| formula | symmetry | case | theory | remark | calculated smallest direct gap [eV] | experimental value |
|---|---|---|---|---|---|---|
| AuSbTe2 | R3m | (11-20) surface, 4.1 Å film | DFT (PBE) | doubtful: the gap is so narrow that the bands may be crossed or inverted | 0.117 | - |
| alpha-quartz SiO2 | P3121 | (0001) surface, 5.5 Å film | PW91 | - | 3.548 | bulk SiO2 (P42/mnm): optical gap = 8.75 eV (single crystal, 290 K, optical absorption threshold) |
| Li2ZrF6 | P-31m | (10-10) surface, 12.9 Å film | DFT-LDA | - | 6.654 | - |
| ordered Cd0.5Zn0.5S(11-20) | R3m | 5.9 Å film | DFT (PBE) | - | 2.135 | - |
| AlN | Fm-3m | - | HSEsol | - | 7.225 | AlN (F-43m): smallest direct gap = 5.93 eV (film, spectroscopic ellipsometry) |
| Ga3Se2S | Cm | two-dimensional structure, 1 layer | HSE06@PBE | - | 3.093 | - |
| BaLa2ZrO6 | P2_1/c | - | DFT (PBE) | - | 2.520 | - |
| greenockite (CdS) | - | (10-10) surface, 7.2 Å film | DFT (PBEsol) | - | 1.572 | bulk CdS (hexagonal, P63mc): band gap = 2.42 eV |
| ordered Ge0.25Si0.75(11-20) | R3m | 7.8 Å film, hydrogen-capped | PBE0@PBE | - | 2.474 | - |
| rutile TiO2(110) | P4_2/mnm | 12.9 Å film | r2SCAN meta-GGA | - | 2.471 | bulk TiO2 (rutile, P42/mnm): smallest direct gap = 3.2 eV |
| Ge4SSeTe2 | Pm | two-dimensional structure, 1 layer | DFT-LDA | - | 0.624 | - |
| LaAlH6 | R-3m | - | DFT (PBE) | - | 3.094 | - |
| InGa2P3 | Imm2 | - | DFT (PBE) | - | 1.481 | - |
| CsRbCl2 | P-3m1 | (10-10) surface, 12.0 Å film | HSE06@PBE | - | 5.873 | - |
| BiSbSeTe2 | R3m | two-dimensional structure, 2 layers | r2SCAN+D4 | - | 0.634 | - |
| ZrO2 | - | (001) surface slab, about 8 Å thick | PBE+SOC | - | 3.884 | - |
| Pb3SSeTe(11-20) | P3m1 | 8.9 Å film | HSE06@PBE | - | 1.803 | - |
| Te8Se | C2 | (100) surface, 7.4 Å film | DFT (PBE) | - | 0.869 | - |
| scheelite-type PbWO4 | - | - | r2SCAN+SOC | - | 3.566 | band gap = 3.9 eV (scheelite) |
| BiSbSe2Te | R-3m | two-dimensional structure, 2 layers | HSE06@PBE | - | 0.847 | bulk BiSbSe2Te (alloy, R-3m): band gap = 0.16 eV (300 K, onset of infrared transmittance) |
| ordered GaTe0.5Se0.5 | R3m | - | GLLB-SC | - | 0.778 | GaTe0.5Se0.5 (alloy, monoclinic, C2/m): band gap = 1.8 eV (nanostructure, photoluminescence) |
| Mg3Cd3S3Te2Se(10-10) | P31m | 19.5 Å film | HSE06@PBE | - | 2.244 | - |
| 3C-GaP(110) | - | 3.8 Å film | HSE06@PBE | - | 2.833 | bulk GaP (F-43m): smallest direct gap = 2.9 eV (0 K) |
| ordered Hf0.5Ti0.5O2(100) | P-42_1m | 9.4 Å film | DFT-LDA | - | 2.935 | - |
| Al2CS | R3m | (11-20) surface, 6.9 Å film | HSEsol | - | 1.928 | - |
| CdZnBr4 | C2/m | sheet, 1 layer | HSE06@PBE | - | 4.483 | - |
| BiSbS2I2 | Pmn2_1 | - | HSE06 hybrid DFT | - | 2.370 | - |
| 2H-GaSb | - | - | PBE0+D3(BJ)-ATM | - | 1.473 | GaSb (P63mc): band gap = 0.84 eV (nanostructure, monochromated valence EELS onset) |
| orthorhombic BaCl2 | Pnma | - | HSE06@PBE | - | 6.321 | - |
| rock-salt SrS | Fm-3m | (110) surface, 12.9 Å film | PBE+D3(BJ) | - | 2.183 | bulk SrS (NaCl structure, Fm-3m): smallest direct gap = 4.83 eV (2 K, at X) |
| γ-AlH3 | - | - | r2SCAN meta-GGA | - | 3.917 | AlH3 (R-3c): optical gap = 3.72 eV (powder, UV-vis diffuse reflectance absorption edge) |
| ordered Ge0.5Si0.5O2 | Cmmm | - | WC | - | 2.988 | - |